Calculated properties

Ca<sub>2</sub>Co<sub>3</sub>Au (space group #166), -2% (10-10) biaxial strain by HISS (remark: doubtful: this method may have relaxed the cell to another structure than the given one) -> magnetic moment per atom 0.84 μB/atom
black P, ε_[100] = -1.5%, uniaxial by HSE06+D3(BJ) -> V/N 17.5 A^3/atom; vs observed: unstrained P (Cmce): volume 19.03 Å³/atom (293 K, diffraction)